Simulation summary

[LDA] ScTiSnN in P-3m1 (remark: doubtful: it includes the strain energy of another functional's geometry): formation enthalpy = -1.5 eV atom⁻¹
[revTPSS] WMnAs in #129 (remark: not the ground state): formation enthalpy = 0.1 eV atom⁻¹
[SevenNet-0 (machine-learned potential)] Mg2Ti3GaO8 in #166: volume = 11 Å3/atom
[HSE06+D3] Sb4TeSe3Cl4 in #156, -0.8% biaxial strain parallel to (0001): electron band mass = 0.25 m_e
[r2SCAN] Sr3Mg2Ag2P4 in #164: density = 4.211 g/cm3, mean nearest-neighbor separation = 2.741 Å, a = 4.361 Å, c = 15.59 Å, average distance from the P site to its first coordination shell = 2.580 Å
[HSE06+D3(BJ)] AlSbSe4 in #10: average DOS within approximately ±0.2 eV of the Fermi level = 0.256 states/eV per atom
[r2SCAN] In7GaAs4Sb4 in Pm: formation enthalpy = -0.3 eV atom⁻¹
[HSE12] W2Co3Cu in #166: theoretical VBM–CBM gap = 0.0 eV
[PET-MAD-S 1.6 (machine-learned potential)] Y2Ir6B in Fm-3m, -1% biaxial strain in the (001) plane: strain energy per atom = 3.812 meV/atom, mean in-plane stress σ_∥ (positive = tensile) = -4.069 GPa
[MS2] SrCuSeF in #129, (001) plane strained biaxially by +1.5%, remaining dimensions unchanged: theoretical direct gap E_g,dir = 1.404 eV [measured: SrCuSeF (P4/nmm): band gap 2.8 eV (film, UV-vis-NIR optical transmission)]
[HSE06] In2AlSb3 in #139, [110] axis strained by +3%, remaining dimensions unchanged: average DOS within approximately ±0.2 eV of the Fermi level = 0.532 states/eV per atom
[r²SCAN+SOC] TaCo in #62: average DOS within approximately ±0.2 eV of the Fermi level = 0.565 states/eV per atom
[PBEsol] chalcopyrite MgGeAs2, 0.5 GPa: compression modulus = 59 GPa
[r2SCAN] Ga4NAs2Sb in #160, at the lattice parameters of In4NAs2Sb: theoretical VBM–CBM gap = 0.0 eV
[LAK] SnGeSi2O8 in #6 (remark: doubtful: it includes the strain energy of another functional's geometry): formation enthalpy = -2.3 eV atom⁻¹
[PBEsol] famatinite-type Cu3AsSe4, +1.8% shear, axes [100] and [001]: average DOS within approximately ±0.2 eV of the Fermi level = 0.334 states/eV per atom, strain energy per atom = 0.716 meV/atom, shear stress = 0.589 GPa